First-principles data

Compound; Symmetry; System; Theory; Volume [Å³/atom]; experiment
gamma′-Co3Ta; -; uniaxial strain ∥ [001]: +2%; DFT (PBEsol); 11.6; unstrained Co3Ta (Pm-3m): volume = 12.36 Å³/atom (diffraction)
hcp scandium; -; -; DFT (PBEsol); 23.6; volume = 24.81 Å³/atom (diffraction)
AlB2-type yttrium diboride; -; uniaxial strain ∥ [11-20]: +2%; r2SCAN meta-GGA; 12.3; unstrained YB2 (P6/mmm): volume = 11.98 Å³/atom (diffraction)
D022 titanium trialuminide; -; -; r2SCAN meta-GGA; 15.7; -
B2 AgMg; Pm-3m, #221; -; PET-OMAD-S (machine-learned potential); 17.7; volume = 18.16 Å³/atom (diffraction)
rubidium; Im-3m, #229; -; AM05; 90.9; volume = 88.23 Å³/atom (77 K, diffraction)
silver subfluoride (Ag2F); P-3m1; -; PET-OMAD-S (machine-learned potential); 14.3; volume = 14.56 Å³/atom (diffraction)
Cd2SSe; P-4m2, #115; -; AM05; 26.6; -
cubic K2SiF6; Fm-3m; at 9 GPa; DFT-LDA; 10.9; K2SiF6 (Fm-3m) at ambient pressure: volume = 14.95 Å³/atom (298 K, diffraction)
AlBNP; P3m1, #156; uniaxial strain ∥ [1-100]: -1.5%; DFT (PBEsol); 11.3; -
B2 RuTi; -; -; DFT (PBEsol); 14.1; volume = 14.42 Å³/atom (diffraction)
GaAl2PN2; Cm; -; DFT (PBEsol); 13.4; -
breithauptite (nickel antimonide); P63/mmc, #194; -; TPSS; 17.1; volume = 17.28 Å³/atom (diffraction)
SrHgO2; R-3m; -; PET-OMat-S (machine-learned potential); 21.1; SrHgO2 (P3221): volume = 20.14 Å³/atom (diffraction)
gamma-titanium aluminide; -; at a pressure of 5 GPa; EAM (force field); 16.5; -
Ti; P6/mmm; +1% uniaxial strain along [1-100]; PET-OMAD-S (machine-learned potential); 16.5; unstrained Ti (P63/mmc): volume = 17.64 Å³/atom (diffraction)
FH3Na4; Pm-3m, #221; -; PET-OMAD-S (machine-learned potential); 13.4; -
Ta2TiCN2; P-6m2; -; r2SCAN meta-GGA; 10.7; -
Si5Sn; I-4m2, #119; -; DFT-LDA; 21.9; -
AlB2-type tantalum diboride; P6/mmm, #191; at a pressure of 9 GPa; PET-OMAD-S (machine-learned potential); 8.7; TaB2 (P6/mmm) at ambient pressure: volume = 8.93 Å³/atom (diffraction)
halite (sodium chloride); -; -; DFT (PBEsol); 22.1; volume = 22.43 Å³/atom (diffraction)
beryllium telluride; F-43m, #216; -; DFT (PBEsol); 22.0; -
AlGaSb2; P-4m2, #115; -; DFT (PBEsol); 29.0; -
LaB6; Pm-3m; -; MACE-MPA-0 (machine-learned potential); 10.4; volume = 10.26 Å³/atom (diffraction)
cubic boron arsenide; F-43m, #216; (111) in-plane biaxial strain of -0.8%; optB88-vdW; 13.8; unstrained BAs (F-43m): volume = 13.63 Å³/atom (diffraction)
zircon-type lutetium orthovanadate; -; at a pressure of 3 GPa; PET-OMAD-S (machine-learned potential); 12.5; LuVO4 (I41/amd) at ambient pressure: volume = 12.80 Å³/atom (298 K, diffraction)
B2 ruthenium aluminide; -; (001) in-plane biaxial strain of +2.4%; SevenNet-0 (machine-learned potential); 13.9; unstrained RuAl (Pm-3m): volume = 13.39 Å³/atom (diffraction)
dolomite C2CaMgO6; R-3, #148; -; DFT (PBEsol); 10.6; volume = 10.67 Å³/atom (297 K, diffraction)
rhombohedral sodium azide; -; (0001) in-plane biaxial strain of +0.8%; r2SCAN meta-GGA; 14.4; -
delafossite CuAlO2; R-3m; +1% biaxial strain in the (0001) plane; DFT (PBE); 10.4; unstrained CuAlO2 (R-3m): volume = 10.04 Å³/atom (diffraction)
CaCl2-type calcium bromide; Pnnm, #58; -; PET-OMAD-S (machine-learned potential); 31.9; volume = 32.74 Å³/atom (diffraction)
CuO2Rh; C2/m, #12; -; PET-OMAD-S (machine-learned potential); 11.5; CuO2Rh (R-3m): volume = 11.71 Å³/atom (diffraction)